DD-PBE0 run on trigonal AlInN2 [P3m1], biaxially strained by +1% in the (11-20) plane, cell otherwise fixed finished: theoretical lowest direct bandgap = 1.906 eV; vs experiment: Al0.5In0.5N (alloy, wurtzite, P63mc): optical gap 2.56 eV (film, sputtered on sapphire, degenerate n-type 10^20-10^21 cm-3, Burstein-Moss shifted)
mBJ run on tetragonal InSc2YN4 [P4/mmm], biaxially strained by +2% in the (001) plane, cell otherwise fixed finished: theoretical lowest direct bandgap = 1.263 eV
r2SCANh run on triclinic TlScZnSSe3 [P1] finished: theoretical lowest direct bandgap = 2.242 eV
GW (G0W0@r2SCAN) run on wurtzite MgSe [P63mc], +1% biaxial strain in the (0001) plane finished: theoretical lowest direct bandgap = 4.359 eV; vs experiment: unstrained MgSe (zinc blende, F-43m): band gap 4.05 eV (300 K)
mTASK run on tetragonal WLiRbO4 [I-4], [001] axis strained uniaxially by -3.6% finished: theoretical lowest direct bandgap = 6.907 eV
DFT-HSE06 run on Au2B2STe2Se [C2] finished: theoretical lowest direct bandgap = 1.337 eV
DD-r2SCANH run on monoclinic SnPtSeS2 [C2/m] finished: theoretical lowest direct bandgap = 2.125 eV
rVV10 run on orthorhombic BN [Fmm2], +4.5% [100]/[010] shear strain finished: theoretical lowest direct bandgap = 4.513 eV; vs experiment: BN (hexagonal (layered), P63/mmc): smallest direct gap 6.42 eV (film, 300 K, photocurrent excitation spectroscopy)
PBE0 run on 1T-HfSe2 [P-3m1], -1.6% uniaxial strain along [11-20] finished: theoretical lowest direct bandgap = 2.810 eV; vs experiment: unstrained HfSe2 (1T, P-3m1): smallest direct gap 2.02 eV (reflectivity)
DFT-HSE06 run on AuBiOTe [Cmme], at 3 GPa finished: theoretical lowest direct bandgap = 0.494 eV
HISS run on tetragonal Ga2CuAsSe2 [I-4m2], in the unit cell of CuGa2AsTe2 finished: theoretical lowest direct bandgap = 0.681 eV
DFT-PBEsol run on Ba2ZnWO6 [Fm-3m] finished: theoretical lowest direct bandgap = 3.109 eV
GW (G0W0@r2SCAN) run on Cs4Sn3PbSb4 [P3m1], -2.4% biaxial strain in the (10-10) plane finished: theoretical lowest direct bandgap = 0.507 eV
DFT-HSE06 run on triclinic TlPS2Se2 [P1] finished: theoretical lowest direct bandgap = 2.120 eV
B3LYP run on monoclinic SnMoS2Te2 [C2] finished: theoretical lowest direct bandgap = 1.651 eV
DFT-HSE06 run on rhombohedral TlBa2KI6 [R3] finished: theoretical lowest direct bandgap = 4.753 eV
DFT-HSE06 run on monoclinic TaBiO4 [Cm] finished: theoretical lowest direct bandgap = 4.812 eV; vs experiment: TaBiO4 (P-1): band gap 2.77 eV (powder, UV-visible diffuse reflectance)
r2SCAN+D3(BJ)-ATM run on orthorhombic La2OS2 [Ibam] finished: theoretical lowest direct bandgap = 1.685 eV
DFT-HSE06 run on tetragonal Sn2GeSi5 [P-42m], [110] axis strained uniaxially by +3% finished: theoretical lowest direct bandgap = 0.637 eV
HSE06@PBE run on trigonal Zn2CaP2 [P-3m1], (0001) plane strained biaxially by +1.5% finished: theoretical lowest direct bandgap = 1.614 eV
TASK run on tetragonal ZnLiSbO4 [I-4] finished: theoretical lowest direct bandgap = 3.470 eV
SCAN run on orthorhombic AlIn2BP4 [Amm2] finished: theoretical lowest direct bandgap = 0.587 eV
TPSS run on monoclinic OsCs2O2F4 [C2/m] finished: theoretical lowest direct bandgap = 1.433 eV
evGW@r2SCAN run on rhombohedral AlCd3ScO6 [R3m] finished: theoretical lowest direct bandgap = 2.444 eV
HSE06+D3 run on AuNCO [P21/m], on the lattice of AgNCO finished: theoretical lowest direct bandgap = 4.474 eV
TPSSh run on rhombohedral KHBr2 [R-3m], [1-100] axis strained uniaxially by -3.6% finished: theoretical lowest direct bandgap = 5.604 eV
GLLB-SC run on cubic Hf3N4 [I-43d] finished: theoretical lowest direct bandgap = 2.285 eV; vs experiment: band gap 1.8 eV (cubic (c-Hf3N4))
TASK run on tetragonal Al2Ga2InP5 [I-4m2], in the unit cell of InGa2Al2As5 finished: theoretical lowest direct bandgap = 2.093 eV
DFT-HSE06 run on InGa2Sb2As [Imm2] finished: theoretical lowest direct bandgap = 0.623 eV
DFT (LDA) run on trigonal SbSeI [P3m1] finished: theoretical lowest direct bandgap = 1.064 eV
DFT-PBEsol run on rhombohedral AlGaB3N5 [R3m] finished: theoretical lowest direct bandgap = 3.318 eV
r2SCAN+SOC run on rhombohedral BiSrBaBr [R-3m] finished: theoretical lowest direct bandgap = 1.749 eV